Crystal, Space group, Case, Functional, Remark, Calculated band gap [eV], experimental value
MgAlInS2Te2, C2, on the lattice of CdAlInS2Te2, HSE06@PBE, -, 2.14, -
C8H32N4O16P4, I-4, at 4 GPa, HSE06+D3(BJ), -, 7.75, -
orthorhombic lanthanum cuprate, -, +1.5% uniaxial strain along [010], vdW-DF, -, 0.00, -
HfZr2S2Te4, Cm, +2.4% biaxial strain in the (001) plane, rev-vdW-DF2, -, 0.00, -
BiSbSeTe2, -, free-standing 2D crystal, vdW-DF2, -, 0.71, -
fcc Ar, Fm-3m, "+1.6% biaxial strain in the (111) plane, other dimensions held", DFT-LDA, -, 8.31, unstrained Ar (Fm-3m): band gap = 14.2 eV (exciton series limit in absorption and reflection)
Cd2SnPbPAs3, P1, -, SCAN+rVV10, -, 0.00, -
Hf3Zr2Se7Te3, P3m1, -, HSE06+D3(BJ), -, 0.00, -
HfTaSe4, P-3m1, -, HISS, -, 0.00, -
In7AlSb8, Pmm2, -4.5% uniaxial strain along [001], vdW-DF-cx, -, 0.00, -
Na4MgSi2Se6, C2, -, B1WC, -, 3.78, band gap = 2.85 eV (monoclinic)
Li3NbS2Se2, Cmm2, -0.8% biaxial strain in the (100) plane, r2SCAN meta-GGA, -, 2.77, -
MnAlGe, Pmmn, spins up-down-up-down, DFT-LDA, -, 0.00, "MnAlGe (P4/nmm): band gap = 0 eV (metallic, no gap)"
Rh5TlAl4, P4/mmm, +2.4% shear strain between [100] and [001], HSE03, -, 0.00, -
LaSO, Cmce, +3.6% shear strain between [100] and [001], B3PW91, -, 2.96, "LaSO (Cmce): optical gap = 2.56 eV (the onset of absorption within the sulphur pairs, at an unstated temperature, by diffuse reflectance, on a powder)"
C20H28O4, P-1, -, r2SCAN+D3(BJ), -, 3.07, -
LaAu2Li2, I4/mmm, -, r2SCAN+D3(BJ), -, 0.00, -
CdTiSi2O7, C2, -, HSE06 hybrid DFT, -, 4.63, -
Cd5NiO6, P31m, -, r2SCAN meta-GGA, -, 0.00, -
Cu3Nb2S8, P-3m1, on the lattice of Pd3Nb2S8, r2SCAN+D3(BJ), doubtful: the gap is so narrow that the bands may be crossed or inverted, 0.07, -
In2Te2S3, C2/m, -, optB86b-vdW, -, 0.52, -
C4H6Cl10Ge4, P-1, on the lattice of C4H6Cl10Si4, DD-RSH-CAM, -, 7.22, -
Ba2SrI6, P-62m, -, DD-RSH-CAM, -, 4.47, -
Ga2S2Te, I4_1md, +0.5% uniaxial strain along [100], HSE06 hybrid DFT, -, 3.08, -